First-principles data

| Compound | Symmetry | Case | Method | Remark | Result | expt. |
|---|---|---|---|---|---|---|
| L12 FePd3 | Pm-3m | - | revPBE+D3 | - | μ_spin(Fe) 3.31 Bohr magnetons; μ_spin(Pd) 0.35 Bohr magnetons | ordered moment 3.1 μB (Cu3Au type, for Fe, atomically ordered, neutron diffraction), ordered moment 0.51 μB (powder, for Pd, 300 K, neutron diffraction with magnetization) |
| monoclinic Sm2O3 | - | on the r2SCAN structure | G₀W₀@HSE06 | 4f levels left out | calculated minimum direct energy gap 6.42 eV | Sm2O3 (B-form, C2/m): optical gap 5.04 eV (film, 298 K, UV absorption edge) |
| scheelite-type MoBaO4 | - | - | DFT-r2SCAN | - | calculated minimum direct energy gap 4.50 eV | optical gap 4.47 eV (scheelite, powder, ball-milled 30 min at 850 rpm, crystallite size 27 nm, UV-Vis absorption) |
| rock-salt CsH | Fm-3m | - | DFT (LDA) | - | isotropic shear modulus 7.99 GPa; polycrystalline Young's modulus E 19.6 GPa; isotropic Poisson's ratio 0.227; elastic constant C11 33.7 GPa; elastic constant C12 1.1 GPa; elastic constant C13 1.1 GPa | - |
| tetradymite-type Sb2Te2Se | - | - | r²SCANh | - | characteristic Debye temperature Θ 158 K | - |
| Bi2Cs3Br9 perovskite | - | - | vdW-DF3-opt2 | - | heat of formation -1.28 eV per atom | - |
| BiRbGeS4 | P2_1/c, No. 14 | on the r2SCAN+rVV10 structure | G₀W₀@PBE | - | calculated minimum direct energy gap 2.89 eV | - |
| InSb2S4Cl | C2/m | - | r²SCAN, corrected for spin-orbit coupling | - | calculated bandgap 1.79 eV | band gap 1.8 eV (UV-vis diffuse reflectance) |
| Cu3SbSe4 | I-42m, No. 121 | - | SCAN | - | heat of formation -0.20 eV per atom | formation enthalpy -178.6 kJ/mol (298 K, EMF) |
| 2H-MoSe2 | - | - | revPBE+D3 | - | heat of formation -0.68 eV per atom | formation enthalpy -234.4 kJ/mol, or -0.8098 eV/atom (298 K, fluorine combustion calorimetry) |
| α-Na2B4O7 | - | - | PBE0 | - | average volume per atom 11.5 Å³ per atom | volume 11.34 Å³/atom (298 K, diffraction) |
| In5RhCe | P4/mmm, No. 123 | - | r²SCANh | - | heat of formation -0.67 eV per atom | - |
| MgBr2 | P-3m1, No. 164 | - | vdW-DF-cx | - | heat of formation -1.54 eV per atom | formation enthalpy -1.788 eV/atom (CdI2 type, 298 K) |
| defect chalcopyrite Ga2HgS4 | - | - | r²SCAN+D3 | - | unit cell dimension a 5.547 Å; unit-cell edge length c 10.188 Å | a = 5.507, c = 10.23 Å (defect chalcopyrite, 298 K) |
| Pb5Ge3O11 | P3 | - | LAK | - | unit cell dimension a 10.424 Å; unit-cell edge length c 10.889 Å | a = 10.19, c = 10.624 Å (diffraction) |
| Au2HfAl | Fm-3m | on the r2SCAN structure | RPA | - | heat of formation -0.48 eV per atom | - |
| α-Bi2O5Se | - | - | r²SCAN+D3 | - | average volume per atom 15.8 Å³ per atom | volume 15.91 Å³/atom (293 K, diffraction) |
| spinel Cr2ZnS4 | Fd-3m, No. 227 | - | SCAN | without LO-TO splitting | highest-frequency Γ mode without LO–TO splitting 391 cm^-1 | - |
| Ti6Na2O13 | C2/m, No. 12 | - | RPBE | - | average volume per atom 12.8 Å³ per atom | volume 12.20 Å³/atom (diffraction) |
| TiBa2Ge2O8 | Cmm2, No. 35 | - | PBE+D3 | - | average volume per atom 16.0 Å³ per atom | volume 15.61 Å³/atom (diffraction) |
| Cd4As2Br3 | Pa-3, No. 205 | on the r2SCAN+rVV10 structure | HISS | - | calculated bandgap 2.20 eV | - |
| chalcopyrite GaCuS2 | - | - | rev-vdW-DF2 | - | calculated minimum direct energy gap 0.69 eV | band gap 2.4 eV (chalcopyrite) |
| ScAu | Pm-3m | - | DFT-HSE06 | - | heat of formation -0.82 eV per atom | formation enthalpy -152 kJ/mol, or -0.789 eV/atom |
| Sn2Na3ClF6 | R-3c, No. 167 | - | HSE06, corrected for spin-orbit coupling | - | calculated minimum direct energy gap 4.57 eV | - |
| K2Mn(SO4)2·2H2O | P-1, No. 2 | - | LAK | - | calculated minimum direct energy gap 4.31 eV | - |
| rock salt MnO | - | - | RPBE | without LO-TO splitting | highest-frequency Γ mode without LO–TO splitting 159 cm^-1 | highest zone-centre phonon 293.6 cm⁻¹ (rhombohedrally distorted rock salt, type-II antiferromagnetic, single crystal, 4.3 K, inelastic neutron scattering) |
| LiEuPSe4 | Ama2 | - | DFT-r2SCAN | in its own antiferromagnetic order | magnetic moment per atom 0.00 Bohr magnetons per atom | - |
| hexagonal La2O3 | P-3m1, No. 164 | - | vdW-DF3-opt2 | - | heat of formation -3.63 eV per atom | formation enthalpy -1793.7 kJ/mol (A-type, 298 K) |
| YIG (Fe5Y3O12) | - | - | revPBE | - | isotropic shear modulus 63.1 GPa; polycrystalline Young's modulus E 164 GPa; isotropic Poisson's ratio 0.299; elastic constant C11 218 GPa; elastic constant C12 95.5 GPa; elastic constant C13 95.5 GPa | shear modulus 77.4 GPa (garnet, 298 K, Hill average of single-crystal stiffnesses), Young's modulus 200 GPa (microwave ferrite substrate), Poisson's ratio 0.294 (garnet, 293 K, Hill average of single-crystal elastic constants, ultrasonic pulse), C11 269 GPa (single crystal), C12 107.7 GPa (garnet, single crystal, 298 K) |
| CrLiGe2O6 pyroxene | - | - | PBE0 | - | unit cell dimension a 9.519 Å; unit-cell parameter b 8.744 Å; unit-cell edge length c 5.359 Å; β 102.92 degrees | a = 9.792, b = 8.715, c = 5.335 Å (monoclinic pyroxene, low-temperature, 2 K, neutron powder diffraction, on the paper's own axes) |
| Hg3AsS4Br | P6_3mc, No. 186 | - | r²SCANh | - | average volume per atom 26.0 Å³ per atom | - |
| C15 ZrMo2 | Fd-3m | - | PBE+D3 | - | isotropic shear modulus 61.4 GPa; polycrystalline Young's modulus E 167 GPa; isotropic Poisson's ratio 0.361; elastic constant C11 270 GPa; elastic constant C12 165 GPa; elastic constant C13 165 GPa | shear modulus 66.1 GPa (longitudinal and transverse sound velocities) |